Simulation summary

1. NiRu3Sc2 (R-3m): DFT (PBEsol) room-temperature resistivity 34.9 μΩ-cm
2. O6PbSrW (P312): DFT (PBEsol) volume per atom 15.1 Å³ per atom
3. wolframite-type MoNiO4 (P2/c), under uniaxial strain of +2.4% in the [100] direction: PET-OMat-S (machine-learned potential) (remark: not the ground state) volume per atom 11.0 Å³ per atom
4. SnVZr (I4/mmm): HSE06 hybrid DFT lowest optical phonon frequency at Γ (imaginary shown as negative) 94.96 1/cm
5. BeTe4Zn3 (R3m), strained +6.75% in shear between [1-100] and [0001]: DFT (PBEsol) (remark: without LO-TO splitting) maximum zone-center phonon frequency (no LO-TO splitting) 466 1/cm
6. ordered Ge0.4375Si0.5625 (R3m): DFT (PBEsol) enthalpy of formation 0.01 eV per atom
7. Mg2GeO4 (Fddd): WC (remark: doubtful: it includes the strain energy of another functional's geometry) enthalpy of formation -2.27 eV per atom
8. lonsdaleite (C) (P63/mmc): Tersoff (force field) volume per atom 5.7 Å³ per atom; vs expt.: volume = 5.56 Å³/atom (diffraction)